Computed values

| crystal | symmetry | system | functional | result | experiment |
|---|---|---|---|---|---|
| α-aluminium hydride | - | at 6 gigapascals | DFT-PBEsol | cell parameter a 4.136 angstrom; c-axis lattice parameter 11.50 angstrom; D_calc 1.755 g cm⁻³; average distance from each atom to its closest neighbor 1.702 angstrom; min. Al–1NN distance 1.702 angstrom; maximum distance from Al to its first-shell neighbors 1.702 angstrom | AlH3 (R-3c) at ambient pressure: density 1.48 g/cm³; AlH3 (α, R-3c) at ambient pressure: a = 4.449, c = 11.804 Å |
| B2 CuZn | - | +1% biaxial strain parallel to (111) | DFT-PBEsol | cell parameter a 2.923 angstrom; D_calc 8.574 g cm⁻³; average distance from each atom to its closest neighbor 2.504 angstrom; min. Zn–1NN distance 2.504 angstrom; maximum distance from Zn to its first-shell neighbors 2.540 angstrom; strain along the (111) plane normal -0.614 % | unstrained CuZn (CsCl type, Pm-3m): a = 2.945 Å; unstrained CuZn (zhanghengite, Pm-3m): density 8.32 g/cm³ (calculated from X-ray cell) |
| sodium hexafluoroantimonate(V) (NaSbF₆) | Fm-3m | at 6 gigapascals | DFT-r2SCAN | cell parameter a 7.921 angstrom; D_calc 3.458 g cm⁻³; average distance from each atom to its closest neighbor 1.900 angstrom; min. F–1NN distance 1.873 angstrom; maximum distance from F to its first-shell neighbors 1.873 angstrom; relative change in volume ΔV/V0 -12.28 % | NaSbF6 (NaSbF6 type, cubic, Fm-3m) at ambient pressure: a = 8.184 Å |
| AlBPSb | P3m1 | +1.6% uniaxial deformation along [0001] | DFT-PBEsol | cell parameter a 3.740 angstrom; c-axis lattice parameter 6.435 angstrom; D_calc 4.058 g cm⁻³; average distance from each atom to its closest neighbor 2.162 angstrom; min. B–1NN distance 2.000 angstrom; maximum distance from B to its first-shell neighbors 2.000 angstrom | - |
| Zn₂STe | P-4m2 | - | DFT-PBEsol | cell parameter a 4.051 angstrom; c-axis lattice parameter 5.688 angstrom; D_calc 5.166 g cm⁻³; average distance from each atom to its closest neighbor 2.427 angstrom; min. Te–1NN distance 2.586 angstrom; maximum distance from Te to its first-shell neighbors 2.586 angstrom | - |
| cubic antiperovskite Sr₃NSb | - | - | DFT-PBEsol | cell parameter a 5.130 angstrom; D_calc 4.903 g cm⁻³; average distance from each atom to its closest neighbor 2.778 angstrom; min. N–1NN distance 2.565 angstrom; maximum distance from N to its first-shell neighbors 2.565 angstrom | a = 5.173 Å (Guinier powder XRD) |
| ruthenium metal (Ru) | - | at 4.5 gigapascals | DFT-PBEsol | cell parameter a 2.677 angstrom; c-axis lattice parameter 4.233 angstrom; D_calc 12.78 g cm⁻³; average distance from each atom to its closest neighbor 2.621 angstrom; min. Ru–1NN distance 2.621 angstrom; maximum distance from Ru to its first-shell neighbors 2.677 angstrom | Ru (hcp, P63/mmc) at ambient pressure: a = 2.7, c = 4.28 Å (298 K), density 12.1 g/cm³ (298 K) |
| TaSiC₂ | R-3m | - | DFT-PBEsol | cell parameter a 2.974 angstrom; c-axis lattice parameter 15.17 angstrom; D_calc 9.993 g cm⁻³; average distance from each atom to its closest neighbor 2.092 angstrom | - |